{"formula": "ZrHfCN", "sg": "Cm", "xc": "DFT (r2SCAN)", "unit cell dimension a [Å]": 10.82, "length of lattice vector b [Å]": 3.262, "lattice constant c [Å]": 5.649, "crystal density [g/cm^3]": 10.01, "average nearest-neighbor distance [Å]": 2.289, "cell angle beta (conventional cell) [degrees]": 100.0}
{"formula": "monoclinic Na5InS4", "sg": "P21/m", "case": "+1.5% equibiaxial strain in (010)", "xc": "DFT (PBEsol)", "maximum first-shell In–neighbour separation r_max [Å]": 2.493, "ε⊥ (normal to the (010) plane) [%]": -1.285}
{"formula": "monoclinic La3Ga2Al2Cl", "sg": "Cm", "xc": "MACE-MPA-0 (machine-learned potential)", "cell volume per atom [Å^3/atom]": 24.8}
{"formula": "monoclinic TiVGeSi3", "sg": "C2", "case": "[001] axis strained uniaxially by -0.8%", "xc": "PET-MAD-S 1.6 (machine-learned potential)", "energy difference ΔE with respect to the unstrained lattice [meV/atom]": 0.911, "uniaxial stress (tension positive) [GPa]": -2.735}
{"formula": "NiWO4", "sg": "P2/c", "case": "+1.5% uniaxial strain along [001]", "xc": "PBEsol+U", "remark": "doubtful", "hole conductivity effective mass (directional harmonic mean) [m_0]": 1.268}
{"formula": "orthorhombic ZrTi3Si2Ge2", "sg": "Pmm2", "xc": "DFT (PBEsol)", "formation energy per atom [eV per atom]": -0.56}
{"formula": "tetragonal Li2HgSiTe4", "sg": "I-42m", "xc": "DFT (PBEsol)", "Voigt–Reuss–Hill shear modulus [GPa]": 9.64, "E_VRH [GPa]": 26.08, "elastic stiffness coefficient c11 [GPa]": 42.83, "elastic stiffness coefficient c12 [GPa]": 29.00, "elastic stiffness coefficient c13 [GPa]": 22.68}
{"formula": "orthorhombic tin monoxide (SnO)", "sg": "Cmc21", "xc": "rev-vdW-DF2", "hole conductivity effective mass (directional harmonic mean) [m_0]": 0.879}
{"formula": "GaBSb2", "sg": "P-6m2", "xc": "DFT (PBE)", "density of states within about 0.2 eV of the Fermi energy [states/eV per atom]": 0.436, "avg. Fermi velocity vF [10⁵ m/s]": 8.253}
{"formula": "tetragonal Ca2Ni6P5", "sg": "I4/mmm", "case": "under 2 GPa", "xc": "DFT (PBEsol)", "density of states within about 0.4 eV of the Fermi energy [states/eV per atom]": 0.540}
{"formula": "orthorhombic CdZnSn4O10", "sg": "Amm2", "case": "using the MgZnSn4O10 cell parameters", "xc": "DFT (r2SCAN)", "remark": "doubtful", "hole conductivity effective mass (directional harmonic mean) [m_0]": 1.227}
{"formula": "tetragonal Ba2TiSnO6", "sg": "P4/mmm", "case": "[100] axis strained uniaxially by +3%", "xc": "PET-OMAD-S+D3(BJ) (machine-learned potential)", "cell volume per atom [Å^3/atom]": 13.2}
{"formula": "orthorhombic Mo3SiO4", "sg": "Imm2", "xc": "DFT (PBEsol)", "density of states within about 0.2 eV of the Fermi energy [states/eV per atom]": 0.565}
{"formula": "trigonal In6SbAs2P3", "sg": "P31m", "xc": "GFN1-xTB (tight binding)", "remark": "without LO-TO splitting", "highest optical phonon frequency at Γ [cm⁻¹]": 327}
{"formula": "orthorhombic AlB2N3", "sg": "Imm2", "xc": "DFT (PBE)", "lowest q = 0 optical phonon frequency ν_opt (minus sign if imaginary) [cm⁻¹]": 352.7, "one-third of the trace of the high-frequency dielectric tensor": 4.779, "n_avg (long-wavelength limit, mean over directions)": 2.186}
{"formula": "hexagonal HfMoN2", "sg": "P-6m2", "case": "-3% equibiaxial strain in (0001)", "xc": "PET-OMAD-S (machine-learned potential)", "cell volume per atom [Å^3/atom]": 11.8}
{"formula": "WNbS2Te2", "case": "two-dimensional (2D) nanosheet", "xc": "PET-OMat-S (machine-learned potential)", "formation energy per atom [eV per atom]": -0.58}
{"formula": "orthorhombic Sn2CSi5", "sg": "Cmm2", "case": "[100] axis strained uniaxially by -2%", "xc": "PET-OMAD-S (machine-learned potential)", "cell volume per atom [Å^3/atom]": 20.0}
{"formula": "rhombohedral Zn7S4Se3", "sg": "R3m", "case": "+0.75% equibiaxial strain in (0001)", "xc": "PET-OMat-S (machine-learned potential)", "energy difference ΔE with respect to the unstrained lattice [meV/atom]": 1.008, "mean in-plane stress σ∥ (positive = tensile) [GPa]": 0.976}
{"formula": "B3PAs2", "sg": "Imm2", "xc": "rev-vdW-DF2", "calculated direct band gap [eV]": 1.921}
{"formula": "tetragonal Sr2ZrSnO6", "sg": "P4/m", "case": "+1% equibiaxial strain in (110), other strain components zero", "xc": "DFT (PBEsol)", "calculated direct band gap [eV]": 3.683}
{"formula": "rhombohedral NaBiHf2O6", "sg": "R3", "xc": "r2SCAN+rVV10", "remark": "doubtful: it includes the strain energy of another functional's geometry", "formation energy per atom [eV per atom]": -3.01}
{"formula": "cubic In4SbAs3", "sg": "P-43m", "xc": "DFT (PBEsol)", "remark": "doubtful; without LO-TO splitting", "highest optical phonon frequency at Γ [cm⁻¹]": 204}
{"formula": "In2Al2PBi3", "sg": "Pmm2", "case": "+0.75% shear strain between [001] and [100]", "xc": "DFT (PBEsol)", "energy difference ΔE with respect to the unstrained lattice [meV/atom]": 0.149, "shear stress component [GPa]": 0.202}
{"formula": "tetragonal ZrHfO4", "sg": "P-4m2", "case": "+1% equibiaxial strain in (001)", "xc": "PET-MAD-S 1.6 (machine-learned potential)", "cell volume per atom [Å^3/atom]": 11.4}
{"formula": "orthorhombic zinc metasilicate (ZnSiO3)", "sg": "Imm2", "xc": "rigid-ion Morse (force field)", "cell volume per atom [Å^3/atom]": 9.1, "lab value": "ZnSiO3 (C2/c): volume = 11.05 Å³/atom (diffraction)"}
{"formula": "monoclinic In2GeSiO7", "sg": "Cm", "xc": "HSE06@PBE", "calculated band gap [eV]": 4.27}
{"formula": "monoclinic ZrTi3Si3Ge", "sg": "Pm", "case": "+2.4% equibiaxial strain in (001), other strain components zero", "xc": "LDA (VWN)", "calculated band gap [eV]": 0.00}
{"formula": "orthorhombic Pb2ZrGeO6", "sg": "Pmm2", "xc": "PBE+D3(BJ)", "unit cell dimension a [Å]": 3.941, "length of lattice vector b [Å]": 7.658, "lattice constant c [Å]": 4.561, "crystal density [g/cm^3]": 8.134, "average nearest-neighbor distance [Å]": 2.007}
{"formula": "Ge2SSe", "case": "two-dimensional (2D) nanosheet", "xc": "HSEsol", "calculated band gap [eV]": 1.47}
{"formula": "tetragonal lanthanum arsenate (LaAsO4)", "sg": "I41/amd", "case": "under 16 GPa", "xc": "DFT (LDA)", "cell volume per atom [Å^3/atom]": 13.2}
{"formula": "hexagonal TiMoN2", "sg": "P63/mmc", "case": "under 16 GPa", "xc": "DFT (PBEsol)", "cell volume per atom [Å^3/atom]": 9.2}